Q: What does PBEsol give for Cu5Au2 [C2/m, no. 12]?
A: The volume is 13 Å³/atom.

Task: estimate the PBE result for ZnO [Imm2, no. 44] (biaxially strained by -4.5% in the (110) plane).
Answer: theoretical widest gap near the Fermi level 0.680 eV and theoretical gap between filled and empty levels 0.680 eV
Measurements on unstrained ZnO (P63mc) find a band gap of 3.4 eV.

Q: What does LDA give for WO3 [P4/nmm, no. 129] (biaxially strained by -0.8% in the (001) plane) (remark: doubtful)?
A: The lattice constant c is 3.903 Å.
Experiment gives unstrained WO3 (α (tetragonal), P4/nmm) a = 5.25, c = 3.915 Å (phase stable 720 to 900 C).

Q: What does PET-OMat-S (machine-learned potential) give for SnZn2Li6Pt6Ge [Fmm2, no. 42]?
A: The bulk modulus is 104 GPa.

Q: What does PW91 give for the (001) surface of PbF2 [P212121] (16.1 Å film)?
A: The electron affinity is 2.2 eV.

Q: What does r2SCAN give for a CaCl2(111) slab [Fm-3m, no. 225] (7.6-Å-thick slab)?
A: The electron affinity is 1.8 eV.

Q: What does PBE give for SnCdCu2 [P-6m2, no. 187]?
A: The lattice constant a is 4.202 Å, the lattice constant c is 5.003 Å, the density is 7.775 g/cm³, the mean distance to the nearest neighbour is 2.612 Å and the shortest distance between two atoms is 2.495 Å.

Q: What does r2SCAN give for an Al6Cu2Ru(10-10) slab [P-3m1, no. 164] (3.5-Å-thick slab)?
A: The work function is 4.1 eV.

Task: estimate the PBE result for In2AlB3N6 [Cm, no. 8] (remark: doubtful).
Answer: hole mass (harmonic mean over directions) 0.596 m_e

Task: estimate the r²SCAN+D4 result for a zinc-blende BeTe(110) slab (9.9-Å-thick slab).
Answer: ionization potential 5.5 eV

Task: estimate the PBEsol result for a WVCN(11-20) slab [R3m, no. 160] (6.1-Å-thick slab).
Answer: work function 4.5 eV

Task: estimate the PET-OMat-S+D3(BJ) (machine-learned potential) result for CdI2-type HfSe2.
Answer: volume 24 Å³/atom

Task: estimate the MACE-MPA-0 (machine-learned potential) result for ZrHf2Lu [P-6m2, no. 187].
Answer: elastic constant C44 40.85 GPa, Poisson's ratio (Hill average) 0.279, longitudinal speed of sound in a polycrystal 3.524 km/s, transverse speed of sound in a polycrystal 1.951 km/s and elastic Debye temperature 224.1 K

Task: estimate the PBE result for Lu2RbCsSe4 [C2/m, no. 12].
Answer: bulk modulus 36 GPa

Task: estimate the PBEsol result for a 2D sheet of BN [P-6m2, no. 187] (3 monolayers).
Answer: electron affinity 1.5 eV
Measurements on BN (cubic, F-43m) find an electron affinity of -0.3 eV.

Task: estimate the PBEsol result for a S_C center (next to 1 Hf, 2 Nb and 3 Ta) in NbTa2Hf2C5 [C2/m, no. 12] (1 of 15 replaced).
Answer: density of states within about 0.4 eV of the Fermi level 0.279 states/eV per atom